Simulation summary

According to PBEsol, L12 Cu3Ag (space group #221) ((001) in-plane biaxial strain of +2%) has a volume of 12.9 Å³/atom.
According to PBE+D4, rhombohedral Sb2Se3 has a volume of 26.2 Å³/atom. As measured, Sb2Se3 (Pnma) has a volume of 26.92 Å³/atom (diffraction).
At the PET-OMat-S (machine-learned potential) level, MnB2 (space group #191) (pressure: 10 GPa) shows a volume of 7.2 Å³/atom. Experiment gives MnB2 (P6/mmm) at ambient pressure a volume of 7.93 Å³/atom (diffraction).
At the TPSS level, face-centered cubic Pt shows a volume of 15.4 Å³/atom. In experiments on it, the volume is 15.09 Å³/atom (diffraction).
At the PBEsol level, W3Ge2Si4 (space group #42) ([010] axis strained uniaxially by -1.2%) shows a volume of 13.8 Å³/atom.
At the PBE level, zinc-blende AlP (space group F-43m) shows a volume of 20.9 Å³/atom.
At the PET-OMat-S (machine-learned potential) level, ZrS (space group #129) shows a volume of 18.1 Å³/atom. As measured, it has a volume of 19.88 Å³/atom (diffraction).
At the r²SCAN level, In7PAs6 (space group #146) shows a volume of 28.1 Å³/atom.